Simulation summary

Formula; Space group; Theory; Phonon resistivity ρ_ph perpendicular to c at T = 300 K [micro-ohm cm]; Phonon contribution to the c-axis resistivity at 300 K [micro-ohm cm]; Electron-phonon coupling strength λ; 300 K electron mean free path [nm]; lab value
Nb4Ru3Mo2; P-3m1; r2SCAN; 64.05; 39.00; 0.995; 2.352; -
Ti2MoNi; P4/mmm; r2SCAN; 27.00; 38.02; 0.598; 3.692; -
NbMo2; P4/mmm; r2SCAN; 4.694; 5.489; 0.273; 16.91; -
tin monoarsenide; P63/mmc; PBEsol; 15.36; 9.011; 0.354; 14.21; SnAs (Fm-3m): resistivity 50 μΩ cm (298 K), electron–phonon coupling constant 0.62 (by McMillan's formula, from transport and heat capacity measurements)